Calculated properties

[r2SCAN meta-GGA] NiCo₂LaB₂ (space group Cmmm): calculated band gap = 0.00 eV
[HSE06 hybrid DFT] GaCsS₂-mC16: calculated band gap = 4.42 eV
[GW (G0W0 from r2SCAN)] chalcopyrite SnZnAs₂, start: r²SCAN: calculated band gap = 0.61 eV [observed: band gap = 0.7 eV (polycrystal, thermal gap from Arrhenius slope of high-temperature conductivity)]
[DFT (PBEsol)] GaAg (space group R3̄m): calculated band gap = 0.00 eV
[HSE06 hybrid DFT] Cs₂TeO₃ (space group P3̄m1): calculated band gap = 4.68 eV
[HSE06 hybrid DFT] OsSc₄Cl₄ (space group C2/c): calculated band gap = 1.41 eV
[HSE06 hybrid DFT] S₃O₈ (space group P1): calculated band gap = 6.09 eV
[HSE06 hybrid DFT] Cs3KHBr5 (space group P4mm): calculated band gap = 5.49 eV
[HSE06 hybrid DFT] SnRbCsO₃ (space group C2/c): calculated band gap = 3.77 eV
[HSE06 hybrid DFT] BaPb2I6 (space group P-62m): calculated band gap = 2.28 eV
[HSE06 hybrid DFT] SnNaF₃ (space group R3c): calculated band gap = 5.18 eV
[r2SCAN+rVV10] YLiCl₄ (space group P2/c): calculated band gap = 4.64 eV
[HSE06 hybrid DFT] PtPdGe₂Se₂ (space group P2₁): calculated band gap = 0.45 eV
[r2SCAN+rVV10] YKO₂ (space group R3̄m): calculated band gap = 4.51 eV
[evGW0] rhombohedral CsGeCl₃ (space group R3m): calculated band gap = 3.55 eV
[HSE06 hybrid DFT] RbSrBr3 (space group Pnma): calculated band gap = 5.73 eV